1T-SnSSe, isolated sheet, 3 layers by PBE0@PBE -> calculated band gap 2.00 eV; vs measured: SnSSe (alloy, P-3m1): band gap 1.59 eV (nanostructure, diffuse reflectance)
delafossite AgInO2, (11-20) face, 8.2 Å film by HSEsol -> calculated band gap 1.66 eV; vs measured: AgInO2 (R-3m): optical gap 2.1 eV (from a Tauc plot, at an unstated temperature, by diffuse reflectance, on a powder)
ordered InSe0.25S0.75 in Pm by WC -> calculated band gap 1.28 eV
PbCdTe2 in R-3m by LDA -> calculated band gap 0.00 eV